{"formula": "TaZn₈", "sg": "I4/mmm", "case": "(110) slab, film 11.6 angstroms in thickness", "xc": "PBEsol", "surface energy per unit area [J/m^2]": 1.1}
{"formula": "Sr₂PtH₆", "sg": "Cmce", "xc": "HSE06", "theoretical energy gap [eV]": 2.2}
{"formula": "Na3Ba3AsSb2", "case": "(10-10) film, about 7 Å thick (on the ordered crystal's own axes)", "xc": "HSE12", "theoretical energy gap [eV]": 0.9}
{"formula": "NbTi₂C₃", "sg": "P3̄m1", "case": "(101̄0) slab, film 10.7 angstroms in thickness", "xc": "HSE06", "remark": "doubtful: it includes the strain energy of another functional's geometry", "surface energy per unit area [J/m^2]": 3.9}
{"formula": "MgZn₇O₈", "sg": "R3m", "case": "neutral oxygen vacancy (V(O)) (site 2 of 8), 48 atoms/cell", "xc": "r2SCAN", "theoretical largest energy gap near the Fermi level [eV]": 1.404, "theoretical gap between the highest occupied and lowest unoccupied levels [eV]": 1.404}
{"formula": "wurtzite GaP", "sg": "P63mc", "case": "(11-20) surface, 5.7 Å film", "xc": "LDA", "remark": "doubtful: it includes the strain energy of another functional's geometry", "surface energy per unit area [J/m^2]": 1.0, "lab value": "GaP (F-43m): surface energy = 1.5 J/m² (single crystal, (110) face, indentation bend fracture)"}
{"formula": "Sr₄HfTiO₈", "sg": "Cmmm", "xc": "WC", "remark": "doubtful: it includes the strain energy of another functional's geometry", "Sr₂TiO₄–Sr₂HfO₄ mixing energy (I4/mmm endmembers as reference) [meV atom⁻¹]": 4.571}
{"formula": "WRhPt", "sg": "I4mm", "case": "(110) slab, film 5.8 angstroms in thickness", "xc": "vdW-DF2", "DOS near EF (about ±0.2 eV) [states/eV per atom]": 0.995}
{"formula": "Rh5NiIn6", "sg": "P2/m", "case": "neutral In vacancy (next to 6 In, 1 Ni and 7 Rh), 24-atom cell, from the pure elements", "xc": "optB88-vdW", "remark": "doubtful: it includes the strain energy of another functional's geometry", "E_f [eV]": 1.4}
{"formula": "Au₂Cu₃", "sg": "R3̄m", "case": "(0001) slab, film 10.7 angstroms in thickness", "xc": "r2SCAN+rVV10", "surface energy per unit area [J/m^2]": 1.7, "lab value": "Cu0.6Au0.4 (alloy): mean surface energy = 0.93 J/m² (1123 K)"}
{"formula": "CsAgCl2", "sg": "P4/nmm", "case": "(100) surface, 7.4 Å film", "xc": "PBEsol", "surface energy per unit area [J/m^2]": 0.2}
{"formula": "LaSc₂NO₂", "sg": "P3̄m1", "case": "(112̄0) slab, film 6.4 angstroms in thickness", "xc": "HSE06", "remark": "doubtful: it includes the strain energy of another functional's geometry", "surface energy per unit area [J/m^2]": 1.8}
{"formula": "rutile GeO2", "sg": "P42/mnm", "case": "Cu substituting for Ge, 1 in 8", "xc": "HSE06", "remark": "doubtful: the run may have ended in a false, metastable or unconverged electronic or spin state", "theoretical largest energy gap near the Fermi level [eV]": 2.634, "theoretical gap between the highest occupied and lowest unoccupied levels [eV]": 0.000, "total spin moment ms of the cell [μB]": 0.000, "maximum local spin moment [μB]": 0.003, "lab value": "undoped GeO2 (rutile, P42/mnm): band gap = 4.68 eV (10 K, optical absorption)"}
{"formula": "InBN2", "sg": "I-42d", "xc": "PBEsol", "remark": "without LO-TO splitting", "highest-frequency Γ mode without LO–TO splitting [cm⁻¹]": 825}
{"formula": "Cu₇Zn", "sg": "Fm3̄m", "case": "neutral copper vacancy (V(Cu)) (next to 12 Cu), 32-site supercell, μ_Cu at the Cu-rich limit", "xc": "r2SCAN+D3(BJ)-ATM", "E_f [eV]": 1.2}
{"formula": "Ca2PbI6", "sg": "P-31m", "case": "sheet, 3 layers", "xc": "HISS+SOC", "theoretical energy gap [eV]": 3.5}
{"formula": "Sc₆PTe₃Se₂", "sg": "C2/m", "case": "molybdenum dopant on a scandium site (Mo(Sc)) (site 2 of 2), 1 out of 18", "xc": "MS-PBEl", "remark": "doubtful: it includes the strain energy of another functional's geometry", "ΔE_sub [eV]": 3.6}
{"formula": "SnGeBi4Se8", "sg": "Cm", "xc": "PET-MAD-S 1.6+D3(BJ) (machine-learned potential)", "lowest zone-centre optic mode frequency (negative when imaginary) [cm⁻¹]": 34.07}
{"formula": "Ti₂NiAl₃", "sg": "P6₃/mmc", "case": "(101̄0) slab, film 13.2 angstroms in thickness", "xc": "LDA", "DOS near EF (about ±0.2 eV) [states/eV per atom]": 1.190, "maximum local spin moment [μB]": 0.000}
{"formula": "BaPdCuGa₂", "sg": "P4/nmm", "case": "(110) slab, film 4.4 angstroms in thickness", "xc": "LDA", "DOS near EF (about ±0.2 eV) [states/eV per atom]": 0.452}
{"formula": "bixbyite In2O3", "sg": "Ia-3", "case": "Pt substituting for In (site 1 of 2), 1 in 16", "xc": "r2SCAN+rVV10", "theoretical largest energy gap near the Fermi level [eV]": 1.215, "theoretical gap between the highest occupied and lowest unoccupied levels [eV]": 0.000, "lab value": "undoped In2O3 (cubic, Ia-3): band gap = 2.6 eV (indirect, forbidden)"}
{"formula": "LaAgPb", "sg": "P6₃mc", "case": "(112̄0) slab, film 4.9 angstroms in thickness", "xc": "HISS+SOC", "theoretical smallest direct gap [eV]": 0.590}
{"formula": "Ti₂Nb₃N₅", "sg": "I4/mmm", "case": "(110) slab, film 8.6 angstroms in thickness", "xc": "HSEsol", "theoretical energy gap [eV]": 0.0}
{"formula": "TiAl₃", "sg": "I4/mmm", "case": "indium dopant on an aluminum site (In(Al)) (site 3 of 5), dopant: In, 4.17%", "xc": "BEEF-vdW", "DOS near EF (about ±0.4 eV) [states/eV per atom]": 0.401}
{"formula": "CsRbK2PdPtTe4", "sg": "P1", "xc": "MACE-MPA-0 (machine-learned potential)", "CsRbK₂Pt₂Te₄–CsRbK₂Pd₂Te₄ mixing energy (C2 endmembers as reference) [meV atom⁻¹]": -2.176}
{"formula": "VOF3", "sg": "P21/c", "case": "sheet, 2 layers", "xc": "HISS", "theoretical energy gap [eV]": 6.4}
{"formula": "MnRu5", "sg": "P2/m", "xc": "PBEsol", "volume [A^3/atom]": 13}
{"formula": "Sr₄Sn₂Bi₅", "sg": "P2/m", "case": "(100) slab, film 16.0 angstroms in thickness", "xc": "HSE06", "remark": "doubtful", "DOS near EF (about ±0.2 eV) [states/eV per atom]": 0.528}
{"formula": "InAlAsSb", "sg": "P3m1", "case": "neutral indium on the aluminum site (In(Al)), 36 atoms/cell", "xc": "r2SCAN", "mean outward NN displacement Δr around the defect [Å]": 0.127, "displacement d_max of the most displaced host atom [Å]": 0.128}
{"formula": "NiPd5Sn8", "sg": "P1", "xc": "MACE-MPA-0 (machine-learned potential)", "G_Hill [GPa]": 29.86, "modulus of elasticity (Hill average) [GPa]": 80.37, "highest phonon frequency at q = 0 for the cell used in the calculation [cm⁻¹]": 187.9, "Ni₃Sn₄–Pd₃Sn₄ mixing energy (C2/m endmembers as reference) [meV atom⁻¹]": 4.639, "Poisson's ratio (Voigt–Reuss–Hill average)": 0.346, "longitudinal wave speed cL in a polycrystal [km s⁻¹]": 3.794}
{"formula": "Co₂V₂O₇", "sg": "C2/m", "case": "(010) slab, film 4.2 angstroms in thickness", "xc": "r2SCAN", "EA [eV]": 4.5}
{"formula": "Hf₂Pt₉Sb", "sg": "P4/mmm", "case": "neutral platinum vacancy (V(Pt)) (site 1 of 4), vs. pure elements, 24 atoms/cell", "xc": "HSE06", "remark": "doubtful: it includes the strain energy of another functional's geometry", "E_f [eV]": 0.9}